C54 TiSi2 (Fddd), -3.6% biaxial strain in the (001) plane, other dimensions held; DFT-r2SCAN; density of states within about 0.2 eV of the Fermi level: 0.334 states/eV per atom; energy relative to the unstrained cell: 45.50 meV/atom; mean in-plane stress, positive in tension: -16.07 GPa
Rb2MoF4Br2 (I4/mmm); r2SCAN+rVV10; formation energy: -2.49 eV/atom
tetragonal NbTl2KSe4 (I-42m, No. 121); DFT-r2SCAN; density: 5.594 g/cm³; mean distance to the nearest neighbour: 2.730 Å; lattice constant a: 7.941 Å; lattice constant c: 8.066 Å; mean distance from the K site to its 14 nearest neighbours: 3.770 Å
monoclinic TiZr2S3H3Cl3 (Cm, No. 8); r2SCAN+D3(BJ)-ATM (remark: without LO-TO splitting); highest zone-center phonon: 1416 cm-1
hexagonal ordered V2In0.5Ga0.5C (P-6m2, No. 187); DFT-HSE06; density of states within about 0.2 eV of the Fermi level: 0.435 states/eV per atom
delafossite copper indium oxide; evGW@r2SCAN; calculated smallest direct gap: 2.846 eV
rhombohedral AuPd3Ca2 (R-3m, No. 166); DFT-PBEsol; elastic constant C33: 190.1 GPa; elastic constant C44: 40.00 GPa; Drude plasma energy (mean over directions): 4.190 eV; Drude plasma energy (in the basal plane): 3.910 eV; Drude plasma energy (along c): 4.699 eV; resistivity times mean free path, ρλ (mean over directions): 15.91 10⁻¹⁶ Ω m²
Lu2ScF9 (R-3); PET-MAD-S 1.6 (machine-learned potential); volume: 13.1 Å³/atom
orthorhombic Mn2CaO5 (Pmmn, No. 59); PET-OMat-S (machine-learned potential) (remark: without LO-TO splitting); highest zone-center phonon: 687 cm-1
rhombohedral ordered In0.25Al0.75P0.5Sb0.5 (R3m, No. 160), (0001)-plane biaxial strain: +1.5%, cell clamped out of plane; DFT-r2SCAN; energy relative to the unstrained cell: 5.572 meV/atom; mean in-plane stress, positive in tension: 2.204 GPa
rhombohedral MgZrO3 (magnesium zirconate) (R-3c, No. 167); M05-2X; calculated smallest direct gap: 9.113 eV
BiSbSTeSe (Cm), +1% biaxial strain in the (100) plane; rVV10; energy relative to the unstrained cell: 1.316 meV/atom; mean in-plane stress, positive in tension: 0.684 GPa
Ca2ScAg3 (P4/mmm); HSEsol; calculated band gap: 0.00 eV
CuC4N2H4Cl2 (C2/m); vdW-DF2; volume: 12.4 Å³/atom [experimental value: volume 11.66 Å³/atom (293 K, diffraction)]
rhombohedral ordered Cd0.75Zn0.25Se0.25Te0.75 (R3m, No. 160), (10-10)-plane biaxial strain: -2.25%, cell clamped out of plane; DFT-HSE06; calculated smallest direct gap: 1.339 eV; energy relative to the unstrained cell: 10.78 meV/atom; mean in-plane stress, positive in tension: -2.507 GPa
tetragonal InSbS4 (I-4, No. 82); PBEsol on HSE06 bands with spin–orbit coupling; electron mobility at 300 K (mean over directions): 66.26 cm²/(V s); electron mobility at 300 K (in the basal plane): 68.71 cm²/(V s); electron mobility at 300 K (along c): 61.35 cm²/(V s)
MgZrIrIn (F-43m), -1.5% biaxial strain in the (001) plane; DFT (LDA); volume: 17.0 Å³/atom
ZnAt2 (P42/nmc); PET-MAD-S 1.6+D3(BJ) (machine-learned potential); lowest optical phonon at the zone centre (negative if imaginary): 23.97 cm⁻¹
trigonal Rh2Pt (P-3m1, No. 164), constrained to the PtPd2 lattice; DFT-r2SCAN; resistivity times mean free path, ρλ (along c): 4.513 10⁻¹⁶ Ω m²
orthorhombic Pt2VHf (Imma, No. 74); WC (remark: doubtful: the cell and its end members may not have kept one structure); energy of mixing from HfPt and VPt in the P4/nmm structure: 47.21 meV/atom
tetragonal SnPb3Te4 (P4/mmm, No. 123); DFT (LDA) (remark: doubtful: it includes the strain energy of another functional's geometry); formation energy: -0.31 eV/atom
SrCu2SiS4 (I-42m), +2.4% biaxial strain in the (001) plane; DFT-PBEsol; calculated band gap: 0.93 eV [experimental value: unstrained SrCu2SiS4 (trigonal): band gap 3.4 eV]
tetragonal ZnInTi2 (P4/mmm, No. 123); DFT-r2SCAN; resistivity from phonons at 300 K (in the basal plane): 37.57 μΩ cm; resistivity from phonons at 300 K (along c): 78.16 μΩ cm; electron-phonon coupling constant λ: 0.478; electrons' mean free path at 300 K: 3.062 nm
Sr2BrClI2 (Cm); PET-OMat-S (machine-learned potential) (remark: doubtful: it includes the strain energy of another functional's geometry); energy of mixing from SrBrI and SrClI in the C2/m structure: 6.900 meV/atom
CuGaTe2 (Cm); HSEsol; volume: 26.8 Å³/atom
monoclinic HfRb2Cl2I4 (C2/m, No. 12), uniaxial strain ε = +1% along [100]; DFT-HSE06; longest distance from Cl to its first shell of neighbours: 2.428 Å
cubic trivanadium silicide; MACE-MPA-0 (machine-learned potential); lowest optical phonon at the zone centre (negative if imaginary): 125.0 cm⁻¹
rhombohedral ordered CdS0.25Se0.25Te0.5 (R3m, No. 160); DSH+SOC; calculated band gap: 0.90 eV
SnGe2SiO8 (Immm); DFT-PBEsol; hole mass (harmonic mean over directions): 1.318 m_e; shear modulus (Hill average): 116.9 GPa; Young's modulus (Hill average): 298.5 GPa; Poisson's ratio (Hill average): 0.276; longitudinal speed of sound in a polycrystal: 7.963 km/s
monoclinic Sc3S4 (C2/m, No. 12); DFT-HSE06; volume: 20.0 Å³/atom
monoclinic CaNa2Cl4 (C2/m, No. 12); r2SCAN+D3(BJ); lowest optical phonon at the zone centre (negative if imaginary): 63.49 cm⁻¹; mean electronic relative permittivity: 2.494; long-wavelength refractive index (mean over directions): 1.579
Cd3IrAu2 (P4/mmm); DFT-HSE06; bulk modulus: 119 GPa